DFT results

| Crystal | Space group | Method | Remark | Cell volume per atom [Å³ per atom] | measured |
|---|---|---|---|---|---|
| Sr₈RhAu₂ | C2/m, no. 12 | BEEF-vdW | - | 43 | - |
| Ag₅Al₄ | I4/mmm, no. 139 | GGA-PBEsol | - | 16 | - |
| Pd₃Pt₃Pb₁₄ | R3m, no. 160 | r²SCAN | - | 25 | - |
| Cs₂OsO₄ | I-42m, no. 121 | PBEsol0 | - | 28 | - |
| orthorhombic AgGaS₂ | - | HSE | - | 22 | AgGaS2 (I-42d): volume 21.15 Å³/atom (diffraction) |
| BaIrAl₂In₂ | Pmc2₁, no. 26 | GGA-PBEsol | - | 23 | - |
| ScBiSe | P4/nmm | PET-MAD-S 1.6 (machine-learned potential) | - | 25 | - |
| TiNi2Al | Fm-3m | GGA-PBEsol | - | 12 | - |
| GeSnSSe₃ | P1, no. 1 | r²SCAN+rVV10 | - | 24 | - |
| MgLa₂FeSe₅S | P1, no. 1 | GGA-PBEsol | - | 22 | - |
| Sn₆Se₂S₃ | C2, no. 5 | PET-OMAD-S (machine-learned potential) | - | 25 | - |
| KInSe | Cmcm, no. 63 | MACE-MPA-0 (machine-learned potential) | - | 33 | - |
| PdNiSi2 | P21/m | DFT-LDA | - | 13 | - |
| TaPt | P4/mmm | r²SCAN+SOC | - | 16 | - |
| BaAgAuSnSe₄ | C2, no. 5 | GGA-PBEsol | - | 28 | - |
| Cs₂Rb₂Na₄SeS₃ | I4mm, no. 107 | r²SCAN | - | 30 | - |
| K₄AuCuAsP | Cm, no. 8 | MACE-MPA-0 (machine-learned potential) | - | 28 | - |
| Ni2V2O7 | C2/c | r²SCAN+rVV10 | not the ground state | 13 | Ni2V2O7 (P21/c): volume 11.33 Å³/atom (diffraction) |
| Pt₆Pd₅Ga | Immm, no. 71 | PET-OMat-S (machine-learned potential) | - | 15 | - |
| In₂Ga₂SSe₃ | Pm, no. 6 | HSE06+D3(BJ) | - | 25 | - |
| BaCa₂Mg | P4/mmm, no. 123 | r²SCAN+SOC | - | 42 | - |
| LaPbO2Cl | P21/m | GGA-PBEsol | - | 22 | - |
| La₄PdPSeS | P2/m, no. 10 | GGA-PBEsol | - | 26 | - |
| CaTlSBr | R3m | rev-vdW-DF2 | - | 29 | - |
| V₃SiC | Cmcm, no. 63 | r²SCAN | - | 11 | - |
| RhPdO₂ delafossite | - | r²SCAN | - | 12 | - |
| HfTiIr4Zn2 | I-4m2 | r²SCAN | - | 15 | - |
| KCaAs | P4/nmm | GGA-PBEsol | - | 32 | - |
| Pt6Ni5Zn | Immm | r²SCAN | doubtful | 13 | - |
| Zr₄Au₂ZnHg | Cmmm, no. 65 | PET-OMAD-S (machine-learned potential) | - | 19 | - |
| Ba₄CuZn | P4/mmm, no. 123 | PET-OMat-S (machine-learned potential) | - | 42 | - |
| Mg₂ZnCdS₃Se | Amm2, no. 38 | rSCAN | - | 23 | - |